DFT results

crystal & space group & system & method & result & observed \\
\hline
PdB2O4 & C2/c & - & r2SCAN meta-GGA & theoretical direct band gap 0.357 eV & - \\
LaPt2Au & P4/mmm & - & PET-OMAD-S (machine-learned potential) & bulk modulus 138 GPa & - \\
corundum-type V2O3 & R-3c & +2.4% uniaxial strain along [0001] & HSE06 hybrid DFT & maximum local spin moment 1.676 Bohr magnetons; E_strained − E_unstrained 4.922 meV atom⁻¹; stress along the uniaxial loading direction (positive for tension) 6.497 GPa & unstrained V2O3 (R-3c): ordered moment = 1.2 μB (for V) \\
WN & P63mc & - & DFT (PBEsol) & ρ0λ within the basal plane 9.554 10⁻¹⁶ Ω m²; ρλ along the c-axis 5.760 10⁻¹⁶ Ω m²; structural energy difference relative to the Cm form 305.4 meV atom⁻¹ & - \\
La2IrAg & P21/m & - & DFT (PBEsol) & Debye temperature (elastic) 162.3 K & - \\
Mg2Hg2Se3Te & P3m1 & biaxial ε∥ = -1%, (0001) plane & r2SCAN meta-GGA & a-axis lattice constant 4.339 Å; cell parameter along the c axis 14.36 Å; crystallographic density Dx 5.774 g cm⁻³; average nearest-neighbor distance 2.629 Å; minimum distance from Se to its nearest neighbors 2.569 Å; d_max from Se to its first coordination shell 2.677 Å & - \\
AlIn3Sb2Bi2 & Fmm2 & - & PET-OMat-S (machine-learned potential) & bulk modulus 35 GPa & - \\
B19 VPt & - & +1.5% uniaxial deformation along [001] & MEAM (force field) & cell volume per atom 14.2 Å^3/atom & unstrained VPt (P4/mmm): volume = 14.08 Å³/atom (diffraction) \\